Calculated properties

Calculations on trigonal Ga2AsBi (P3m1, #156) with PBE yield a calculated electronic band gap of 0.00 eV.

With r2SCAN+SOC, we obtain for trigonal In2AlAsSb2 (P3m1, #156) (under biaxial strain of -1.6% in the (0001) plane) a calculated electronic band gap of 0.00 eV.

With HSE06@PBE, we obtain for hexagonal Tl2CO3 (P63/mcm, #193) a calculated electronic band gap of 1.53 eV.

With PBE, we obtain for monoclinic WSiC2 (Pm, #6) (uniaxial [010] strain of +1%) a calculated electronic band gap of 0.00 eV.

With PBE0, we obtain for orthorhombic ordered In0.5Al0.5As0.5P0.5 (Pmm2, #25) (under biaxial strain of -3% in the (001) plane) a calculated electronic band gap of 2.19 eV.

With r²SCAN, we obtain for TaW6 (C2/m) (-2.4% biaxial strain in the (001) plane) a calculated electronic band gap of 0.00 eV.

With GW (G0W0@PBE), we obtain for orthorhombic ordered Ge0.25Si0.75O2 (Immm, #71) (under biaxial strain of +1.5% in the (001) plane) a calculated electronic band gap of 6.13 eV.

With PBE0@PBE, we obtain for tetragonal Zr3GeO8 (I-42m, #121) a calculated electronic band gap of 6.76 eV.

Calculations on tetragonal KClF4 (I4/mcm, #140) (at the lattice parameters of KBrF4) with r²SCAN yield a calculated electronic band gap of 3.99 eV.

With PW91, we obtain for IrCo (R-3m) (-0.75% biaxial strain in the (0001) plane) (remark: not the ground state) a calculated electronic band gap of 0.00 eV.

With HSE06, we obtain for trigonal ScCu2InO4 (P-3m1, #164) a calculated electronic band gap of 1.95 eV.

Calculations on tetragonal YInAlN3 (P4mm, #99) (at a pressure of 12 GPa) with HSE03 (remark: doubtful: the step to a band edge, which was taken from another method's bands, may not hold here) yield a calculated electronic band gap of 0.46 eV.

With PBE, we obtain for CoNiSi4 (R-3m) (+4.5% uniaxial strain along [0001]) a calculated electronic band gap of 0.00 eV.

Calculations on orthorhombic VWN2 (Amm2, #38) (uniaxial [001] strain of +1.5%) with PBEsol yield a calculated electronic band gap of 0.00 eV.

Calculations on rhombohedral MgPbO3 (R3c, #161) with GW (G0W0@PBE) yield a calculated electronic band gap of 1.54 eV.

Calculations on hexagonal ZnTe (P63mc, #186) with GW (G0W0@PBE) yield a calculated electronic band gap of 1.94 eV. Experiment gives ZnTe (P63mc) a band gap of 2.3 eV (nanostructure, micro-photoluminescence of single nanowires at room temperature).